{"formula": "AlNiGe", "sg": "F-43m", "case": "at 16 GPa", "xc": "r2SCAN+SOC", "density of states within about 0.2 eV of the Fermi level [states/eV per atom]": 0.304, "mean Fermi velocity [10⁵ m/s]": 9.558}
{"formula": "BeMgGe2As4", "sg": "I-4", "xc": "r2SCAN+rVV10+SOC", "hole mass (harmonic mean over directions) [m_e]": 0.203}
{"formula": "MgYAuGa", "sg": "F-43m", "case": "+1% uniaxial strain along [110]", "xc": "r2SCAN+SOC", "volume [Å³ per atom]": 20}
{"formula": "Sn2Ag", "sg": "Pnnm", "xc": "HSE06", "remark": "without LO-TO splitting", "highest zone-center phonon frequency [cm⁻¹]": 170}
{"formula": "MnGa4", "sg": "Im-3m", "case": "+2% biaxial strain in the (001) plane", "xc": "HSE06", "density of states within about 0.4 eV of the Fermi level [states/eV per atom]": 0.259, "highest zone-centre vibration of the computed cell [cm⁻¹]": 314.1, "largest spin moment on one atom [μB]": 3.142, "energy relative to the unstrained cell [meV/atom]": 5.366, "mean in-plane stress, positive in tension [GPa]": 2.397, "lab value": "unstrained MnGa4 (cubic PtHg4 type, Im-3m): ordered moment = 0.8 μB (for Mn, 1.5 K, neutron powder diffraction)"}
{"formula": "delafossite CuAlO2", "sg": "R-3m", "xc": "PET-OMat-S (machine-learned potential)", "mean lattice thermal conductivity at 300 K [W/(m K)]": 48.02, "lattice thermal conductivity across the c axis at 300 K [W/(m K)]": 41.77, "lattice thermal conductivity along the c axis at 300 K [W/(m K)]": 60.52, "mean lattice thermal conductivity at 300 K with a single isotope of each element [W/(m K)]": 48.63, "lab value": "thermal conductivity = 3.5 W/(m K) (delafossite, 298 K, bulk material), thermal conductivity = 3.5 W/(m K) (delafossite, 298 K)"}
{"formula": "AlLiIrZr", "sg": "F-43m", "xc": "r2SCAN", "bulk modulus [GPa]": 145}
{"formula": "ZnCo4Sc", "sg": "F-43m", "case": "uniaxially strained by +1.5% along [111]", "xc": "HSE06", "net magnetic moment [μB per atom]": 1.1}
{"formula": "Zn6CdS7", "sg": "R3m", "xc": "PBEsol", "shear modulus (Hill average) [GPa]": 30.91, "Young's modulus (Hill average) [GPa]": 81.58, "elastic constant C11 [GPa]": 123.1, "elastic constant C12 [GPa]": 52.90, "elastic constant C13 [GPa]": 46.71}
{"formula": "HfZnO3", "sg": "Pnma", "xc": "HSE06", "theoretical band gap [eV]": 4.7}
{"formula": "BaAu2TiTe4", "sg": "I222", "xc": "PET-MAD-S 1.6 (machine-learned potential)", "remark": "doubtful: it relaxed to a cell whose proportions differ from the given one's by over 8%", "volume [Å³ per atom]": 33}
{"formula": "Zn4Cu3Au", "sg": "P4/mmm", "case": "[100], [001] shear strain component = +4.5%", "xc": "r2SCAN+SOC", "density of states within about 0.2 eV of the Fermi level [states/eV per atom]": 0.246, "energy relative to the unstrained cell [meV/atom]": 7.363, "shear stress [GPa]": 3.851}